[r2SCAN+rVV10] PmP2O6Br in P-1: ΔE_f = -2.66 eV per atom
[DFT-r2SCAN] Ba2CaRuSb3 in P3m1: maximum local magnetic moment = 0.26 Bohr magnetons, net magnetization = 0.00 T, magnitude of the spin polarization at the Fermi level = 2 %, FM stabilisation energy against the most favourable competing order = 18 meV per magnetic atom
[DFT-r2SCAN] scandium oxide (Sc2O3) in P63cm: mass density = 3.82 g/cm³, cohesive energy E_c = 7.05 eV per atom; vs expt.: Sc2O3 (Ia-3): cohesive energy 7.03 eV per atom (with the zero-point motion left in, extrapolated to 0 K, from enthalpies of formation and atomisation); Sc2O3 (cubic, Ia-3): density 3.864 g/cm³ (298 K)
[r2SCAN+rVV10] Al8BC6N in P3m1: average volume per atom = 11.2 Å^3/atom
[DFT-HSE06] AuCrS2 in P63/mmc: magnetization M = 0.00 μ_B/atom
[DFT-r2SCAN] Mn2Fe2GaGe in P3m1 (remark: the magnetic order is undecided): maximum local magnetic moment = 3.76 Bohr magnetons, net magnetization = 0.42 T, magnitude of the spin polarization at the Fermi level = 0.00 %, FM stabilisation energy against the most favourable competing order = -29 meV per magnetic atom
[DFT-r2SCAN] SrCoMoN3 in P21/c: maximum local magnetic moment = 2.07 Bohr magnetons, net magnetization = 0.00 T, FM stabilisation energy against the most favourable competing order = -77 meV per magnetic atom
[PBEsol+DMFT at 600 K with a fixed double counting, paramagnetic] Ti6Mn9Ga2Si in P-3m1, double counting: fixed, bands: pbesol, kelvin: 600: DMFT bandgap E_g in the PM phase = 0.0 eV, mass enhancement m*/m from DFT+DMFT = 2.00, Sommerfeld coefficient γ per formula unit from DMFT = 104.2 mJ/(mol K²), largest persistent on-site moment along one axis in the paramagnetic DMFT solution = 1.03 Bohr magnetons, largest equal-time local moment along one axis in DMFT = 2.33 Bohr magnetons
[DFT-r2SCAN] ThCr2Si2C in P4/mmm: ΔE_f = -0.45 eV per atom
[DFT-PBEsol] Zr4VFe6Al in P-3m1: ΔE_f = -0.33 eV per atom
[DD-RSH-CAM with spin-orbit coupling] chalcopyrite CdSiAs2 in I-42d: calculated smallest vertical gap relative to the band gap E_g, both from DD-RSH-CAM = 0.00 eV
[r2SCAN+rVV10] Cr2As in P4/nmm: mass density = 6.47 g/cm³, cohesive energy E_c = 3.71 eV per atom, DOS(E_F) = 0.499 per eV per atom; vs expt.: density 7.04 g/cm³
[r2SCAN+rVV10] TiTeF8 in P21/c: average volume per atom = 13.9 Å^3/atom
[r2SCAN+U+rVV10] Pb3TiO4 in I4/mcm: mass density = 9.31 g/cm³, energy above the lowest-energy combination of other phases = 117 meV atom⁻¹, DOS(E_F) = 0.10 per eV per atom
[DFT-r2SCAN] MgB in Cmcm: mass density = 2.38 g/cm³, cohesive energy E_c = 3.95 eV per atom, DOS(E_F) = 0.199 per eV per atom
[r2SCAN+U] YNi2F7 in Pnma: magnetization M = 0.00 μ_B/atom
[DFT-r2SCAN] CoBe3O in P-4m2: average volume per atom = 8.3 Å^3/atom
[DFT-r2SCAN] Sc2InN2 in P-3m1: magnetization M = 0.00 μ_B/atom
[r2SCAN+rVV10] Rb2PtC2 in P-3m1: ΔE_f = -0.13 eV per atom
[r2SCAN+rVV10] MoAu5P4 in Cmc21: mass density = 11.76 g/cm³, energy above the lowest-energy combination of other phases = 118 meV atom⁻¹, cohesive energy E_c = 4.03 eV per atom, DOS(E_F) = 0.29 per eV per atom
[DFT-r2SCAN] Cu2RhIrRe2S8 in P-1, (0 1 1) surface: surface energy per unit area = 0.53 J/m^2
[DFT-r2SCAN] YGa3Ge in P21/m, spin-unpolarized: calculated electronic band gap = 0.00 eV
[DFT-r2SCAN] BaW2O7 in P-1: ΔE_f = -2.63 eV per atom
[derived from G0W0 from HSE06] K2Pt3TiI6Cl6 in C2/m, start: HSE06: G0W0 correction to the HSE06 band gap = 1.00 eV
[HSE06, with r2SCAN's spin-orbit correction] Cu3Ga5P2Se6 in I-43m, light: 638, lifetime: 1, gap: HSE06, bands: semilocal: calculated band gap E_g in the photovoltaic cell = 1.44 eV
[r2SCAN+U] Ba2BiFeO6 in Fm-3m: compression modulus = 141 GPa
[DFT-r2SCAN] grossular (Ca3Al2Si3O12): compression modulus = 171 GPa; vs expt.: bulk modulus 167.8 GPa (grossular garnet, 300 K, adiabatic)
[r2SCAN+U] Fe3GaRh2O9 in P63/mcm: ΔE_f = -1.48 eV per atom
[r2SCAN+rVV10] tritin tetroxide (Sn3O4) in C2/m: mass density = 6.17 g/cm³, cohesive energy E_c = 4.70 eV per atom
[DFT-r2SCAN] Co2Ni in Cmcm: maximum local magnetic moment = 1.94 Bohr magnetons, net magnetization = 1.58 T, magnitude of the spin polarization at the Fermi level = 61 %, FM stabilisation energy against the most favourable competing order = 148 meV per magnetic atom
[DFT-r2SCAN] VPd5Te in P4/mmm: magnetization M = 0.00 μ_B/atom
[DFT-r2SCAN] HfW4C5 in P63/mmc: average volume per atom = 10.8 Å^3/atom